Simulation summary

Formula & Space group & System & experimental value & Functional & Remark & Result \\
\hline
BiCa & P6$_{3}$/mmc & - & - & PBE & - & enthalpy of formation -0.78 eV atom⁻¹ \\
TlYTe$_{2}$O$_{6}$ & P2$_{1}$/c & - & - & r2SCAN & - & enthalpy of formation -1.80 eV atom⁻¹ \\
3R-zirconium dichloride & R3m & - & - & r2SCAN+rVV10 & - & CBM effective mass 0.86 m0 \\
NaCu2Se2 & P42/m & wavelength: 633, thickness: 10 & - & r2SCAN & - & lowest principal plasma energy 0.47 eV; R at 633 nm 21 %; −Re(ε)/Im(ε) at a wavelength of 633 nm 0.00; lightness in CIE L*a*b* colour space 53; red–green coordinate a* -2; b* -2 \\
chalcopyrite zinc tin arsenide & - & - & static permittivity 15.6 (300 K) & r2SCAN+rVV10 & - & static k value 15.7 \\
Be$_{2}$Ni$_{5}$H$_{2}$ & P4/mmm & - & - & r2SCAN & - & density 7.43 g cm⁻³; energy above the convex hull of competing phases 12 meV per atom; cohesive energy E$_{c}$ 4.15 eV atom⁻¹; DOS(E$_{F}$) 0.43 per eV per atom \\
ZnCuSr$_{2}$Si$_{2}$ & P$\bar{6}$m2 & - & - & r2SCAN & - & atomic volume 23.3 Å^3/atom \\
KAg3Se2 & C2/m & - & - & r2SCAN+rVV10 & - & density 6.15 g cm⁻³; energy above the convex hull of competing phases -4 meV per atom; cohesive energy E$_{c}$ 3.14 eV atom⁻¹ \\
Na4Al3Si3O12I & P-43n & - & - & DD-r2SCANH with spin-orbit coupling & - & DD-r²SCANH E$_{g}$(min. direct) − E$_{g}$(fundamental) 0.00 eV \\
Sr2Y4As3 & P-3m1 & - & - & r2SCAN+rVV10 & - & enthalpy of formation -1.16 eV atom⁻¹ \\
calcium hydride bromide & P4/nmm & - & density 3.41 g/cm³ (PbFCl type) & HSE06+D3 & - & calculated minimum direct band gap 4.98 eV; density 3.66 g cm⁻³; energy above the convex hull of competing phases -44 meV per atom \\
BiSeBr & Pnma & - & BiSeBr (Pnma): highest zone-centre phonon 180 cm⁻¹ (film, Raman) & r2SCAN+D4 & without LO-TO splitting & highest optical phonon frequency at Γ 192 cm^-1 \\